| Formula | Space group | System | experimental value | Functional | Remark | Computed bandgap energy [eV] |
|---|---|---|---|---|---|---|
| La6GeN4 | Cmcm | - | - | r²SCAN | - | 0.00 |
| Cu2Ga2TeS3 | C2 | - | - | GW (G0W0@r²SCAN) | - | 1.76 |
| Cs3Ce3YS8 | R-3m | - | - | HSE | - | 1.25 |
| C6H4Br5Mo2S4 | R-3 | - | - | r²SCAN+rVV10 | - | 0.45 |
| Cu4P3Se4 | P-1 | - | - | GW (G0W0@r²SCAN) | - | 1.62 |
| tetragonal scheelite bismuth vanadate | I41/a | at the r2SCAN geometry | - | G0W0@HSE06 | - | 3.52 |
| Rb6PaO6 | R-3 | - | - | HSE | - | 0.60 |
| K3Cu2MnCl9 | P-3m1 | - | - | HSE | - | 0.55 |
| LaMnN2 | C2 | - | - | HSE | - | 0.78 |
| Ba2YPdO6 | Fm-3m | - | - | HSE | - | 0.26 |
| LuCuS2 | P3m1 | - | - | GW (G0W0@r²SCAN) | - | 2.59 |
| Fr2LiYbBr6 | Fm-3m | - | - | HSE | - | 2.44 |
| AgAsSe2 | R-3m | - | AgAsSe2 (rocksalt (B1), Fm-3m): band gap = 0.9 eV | GW (G0W0@HSE06) | - | 0.40 |
| Hf3Pd4Sb4 | I-42m | - | - | GW (G0W0@r²SCAN) | - | 0.73 |
| cobalt ferrite | Imma | - | - | revPBE+D3 | D3 may have made this false | 0.00 |
| Ba3Rh2ZrO9 | P63/mmc | - | - | HSE | - | 0.84 |
| Cu3PS4 | Pmn21 | on the r2SCAN structure | - | G0W0@r²SCAN, plus r²SCAN's shift by spin-orbit coupling | - | 2.20 |
| indium vanadate-III | - | at the r2SCAN geometry | - | G0W0@PBE | - | 5.08 |
| Cd0.9Zn0.1SnAs2 | I-42d | random alloy | - | HSE | - | 0.31 |
| o-CsCu5S3 | - | - | band gap = 1.41 eV (UV-vis diffuse reflectance) | GW (G0W0@r²SCAN) | - | 1.19 |
| Na2CeBiS4 | P2/m | - | - | HSE | - | 2.58 |
| hexagonal lanthanum oxysulfide | P-3m1 | at the r2SCAN geometry | - | G0W0@r²SCAN, plus r²SCAN's shift by spin-orbit coupling | - | 4.54 |
| CuGaTeSe | Cc | - | CuGaTeSe (I-42d): band gap = 1.4 eV (film, optical transmittance and reflectance) | GW (G0W0@r²SCAN) | - | 1.37 |
| MnPdF6 | R-3 | - | - | HSE | - | 3.33 |
| SrPtIO6 | P312 | - | - | HSE | - | 1.33 |
| Ag2In2TeSe3 | C2 | - | - | GW (G0W0@r²SCAN) | - | 1.07 |
| rutile titanium dioxide | - | at the r2SCAN geometry | band gap = 3.0 eV (rutile) | G0W0@HSE06 | - | 3.60 |
| Ba2ZnTeO6 | R-3m | - | band gap = 3.52 eV (12-layer polytype, powder, UV-visible absorption) | GW (G0W0@r²SCAN) | - | 4.46 |
| CeAm3O8 | R-3m | - | - | HSE | - | 0.82 |
| CsV2Cl8 | C2/m | - | - | HSE | - | 0.23 |
| Cu2AlBS4 | I-4 | - | - | GW (G0W0@r²SCAN) | - | 3.20 |
| alpha-lithium iridate | C2/m | - | band gap = 0.34 eV (optical conductivity onset) | r²SCAN | - | 0.53 |